rhombohedral Zn7S4Se3 [R3m] by PBEsol => volume 20.6 Å³ per atom
orthorhombic CoFe [Cmmm], +4.5% axial strain along [100] at fixed cross-section by PBE => density of states within about 0.2 eV of the Fermi level 0.877 states/eV per atom, mean Fermi velocity 3.688 10⁵ m/s, spin polarisation near the Fermi level -65.33 %, largest spin moment on one atom 2.632 μB; vs measured: unstrained CoFe (Pm-3m): ordered moment = 2.9 μB (for Fe, ordered alloy, neutron diffraction and magnetometer)
NbSiC2 [P3m1], P3m1 order with 38% unlike pairs by PBE => formation energy 0.05 eV per atom
hexagonal HgIn5 [P-6m2] by PET-OMAD-S (machine-learned potential) => formation energy 0.01 eV per atom
InGaAlN3 [P3m1] by PET-OMat-S (machine-learned potential) => bulk modulus 151 GPa
GaN (gallium nitride), ε_[1-100] = +2.4%, uniaxial by PET-OMAD-S (machine-learned potential) => volume 11.5 Å³ per atom; vs measured: unstrained GaN (P63mc): volume = 11.52 Å³/atom (diffraction)
monoclinic Li4Mg2SiGeO8 [Pm] by PBEsol => calculated band gap 4.21 eV
cubic perovskite CsHgF3 by PBEsol => volume 19.2 Å³ per atom; vs measured: volume = 19.09 Å³/atom (diffraction)
trigonal PbHgS2 [P3m1] by r2SCAN+D3(BJ) => lattice constant c 15.31 Å, density 6.731 g/cm³, mean distance to the nearest neighbour 2.585 Å
monoclinic V2FeNiS2 [Pm] by PBEsol => calculated band gap 0.00 eV
trigonal Zn8S5Se3 [P3m1], +2% biaxial strain in (0001), no Poisson relaxation by r2SCAN => electron effective mass 0.16 electron masses
orthorhombic Fe6Co5Ni [Pmmm] by PBE => longest distance from Co to its first shell of neighbours 2.470 Å